Calculated properties

At the PBEsol level, a freestanding sheet of Bi2 Se1 Te2 (+0.8% biaxial strain in its plane) (remark: without LO-TO splitting) shows a top zone-centre optical mode of 156 cm-1.
At the PBEsol level, L12 PdAu3 in Pm-3m (+1.5% uniaxial strain along [001]) (remark: without LO-TO splitting) shows a top zone-centre optical mode of 174 cm-1.
According to PBE, Ge1 O4 Ti1 in Cmmm (on the lattice of SnGeO4) (remark: without LO-TO splitting) has a top zone-centre optical mode of 680 cm-1.
At the PET-OMat-S (machine-learned potential) level, wurtzite InSb in P63mc (remark: without LO-TO splitting) shows a top zone-centre optical mode of 163 cm-1. In the lab, InSb (zincblende, F-43m) shows a highest zone-centre phonon of 179.6 cm⁻¹ (300 K, polarized micro-Raman).
At the PBE+D3(BJ) level, Ga4 Se3 Te1 in P3m1 (+1.2% uniaxial strain along [11-20]) (remark: without LO-TO splitting) shows a top zone-centre optical mode of 300 cm-1.
At the PBEsol level, 2H delafossite copper indium oxide (remark: without LO-TO splitting) shows a top zone-centre optical mode of 710 cm-1. In experiments on CuInO2 (3-layer polytype, R-3m), the highest zone-centre phonon is 678 cm⁻¹ (powder, Raman).
At the PBE level, Ag1 Te3 in Im-3m (remark: without LO-TO splitting) shows a top zone-centre optical mode of 121 cm-1.
According to SevenNet-0 (machine-learned potential), Ir1 O8 Ru1 Ta2 in Cmmm (remark: without LO-TO splitting) has a top zone-centre optical mode of 691 cm-1.